First-principles data

AgCu₅ [P4/mmm], +1.5% uniaxial strain along [110], other dimensions held by HSE → lowest ω_opt(Γ) (< 0 if imaginary) 69.24 cm^-1
TaNbCo₃Cu [R3m] by r2SCAN+SOC → electronic DOS in a window of about ±0.2 eV centered on the Fermi energy 1.057 states/eV per atom
LaGaSe2 [Pmc21] by PET-OMat-S (machine-learned potential) → G_Hill 32.41 GPa, VRH Young's modulus 81.51 GPa, Poisson's ratio ν_H in the Hill approximation 0.257, longitudinal wave velocity of the polycrystalline aggregate 4.059 km/s, S-wave velocity of the polycrystalline material 2.320 km/s, Debye temperature from elastic constants 261.5 K
LiAgGa₂S₄ [I-42m], -1.2% biaxial strain in the (001) plane by HISS → volume 20.2 Å³/atom
ZnGeS₂ [R3m], on the lattice of ZnGeSe2 by SOGGA11 → calculated electronic band gap 1.29 eV
Y₃BiO₂S₄ [Cm] by DFT-LDA → volume 18.9 Å³/atom
BaHBrCl [Pm], at 1 GPa by SevenNet-l3i5 (machine-learned potential) → volume 27.0 Å³/atom
Cr₆MnCoSn₄ [I4mm] by GGA-PBEsol (remark: doubtful) → magnetic moment 0.01 Bohr magnetons per atom
Ni₂CuGa [I-4m2] by BEEF-vdW → volume 12.0 Å³/atom
HfNb₂WO₁₀ [P4mm] by PBEsol+U (remark: doubtful) → hole eff. mass (directional harmonic avg.) 0.602 m_0
GaN [P4₂/mnm] by DFT-LDA → calculated electronic band gap 1.94 eV [lab value: GaN (2H, P63mc): band gap = 3.4 eV]
NaCaLuH₆ [P-6], -1.5% biaxial strain in the (0001) plane by r2SCANh → calculated minimum direct band gap 4.811 eV
Ti₄PdAg [Cmmm] by GGA-PBEsol → bulk modulus K 140 GPa
NiAu₄Li [P4/mmm] by HSE → E_f -0.10 eV atom⁻¹
Sc₄S₄TeSe [Imm2] by r²SCAN → calculated minimum direct band gap 2.037 eV
CsKRb₂Mg₄Bi₄ [I4mm] by r²SCAN → E_f -0.62 eV atom⁻¹
IrAl [P3m1], on the lattice of NiAl by DFT-LDA → calculated electronic band gap 0.00 eV
RuRh3 [P4/mmm] by HSE → electronic DOS in a window of about ±0.2 eV centered on the Fermi energy 0.885 states/eV per atom, Fermi velocity averaged over the Fermi surface 6.536 10⁵ m/s
Li₂GaO₂F [P-3m1], on the lattice of Li2AlO2F by HSE → calculated electronic band gap 7.07 eV
RbKAgP [P2₁/m] by PET-MAD-S 1.6 (machine-learned potential) → E_f -0.43 eV atom⁻¹
LaY₂Al₉ [R-3m] by DFT-LDA → volume 19.2 Å³/atom
In₃GaSb₄ [I-42m] by r²SCAN (remark: without LO-TO splitting) → top zone-centre optical mode 203 cm^-1
BI₃ [P6₃/m], at 6 GPa by DD-RSH-CAM → calculated electronic band gap 3.27 eV
Sr2CdPbS4 [P2/m] by r²SCAN → volume 25.6 Å³/atom
MgAu₂O₄ [I4₁/a] by TASK → CBM effective mass 3.64 m_0
Ruddlesden-Popper Ba₂SnO₄ [I4/mmm], +2% uniaxial strain along [110] by HSE → calculated electronic band gap 4.29 eV
Ti6BP2 [P-62m] by GGA-PBEsol (remark: without LO-TO splitting) → top zone-centre optical mode 617 cm^-1
HfTiSi [I4/mmm] by GGA-PBEsol → lowest ω_opt(Γ) (< 0 if imaginary) 105.9 cm^-1, ρ_ph(300 K) in the ab plane 31.80 uOhm cm, phonon-limited resistivity along the c axis at 300 K 32.47 uOhm cm, electron-phonon coupling parameter 0.508, average distance an electron travels between collisions at 300 K 3.783 nm
InVO₄ [I4₁/a] by r2SCAN+D3(BJ) (remark: without LO-TO splitting) → top zone-centre optical mode 838 cm^-1 [lab value: InVO4 (Cmcm): highest zone-centre phonon = 918 cm⁻¹ (Raman)]
Sn₃S₄Se₂ [C2/m] by PET-MAD-S 1.6+D3(BJ) (machine-learned potential) → bulk modulus K 37 GPa
Hf2CrN [Immm] by GGA-PBEsol → Poisson's ratio ν_H in the Hill approximation 0.299, longitudinal wave velocity of the polycrystalline aggregate 4.951 km/s, S-wave velocity of the polycrystalline material 2.650 km/s, Debye temperature from elastic constants 359.0 K
NiRh₂ [Immm] by LDA+SOC → calculated electronic band gap 0.00 eV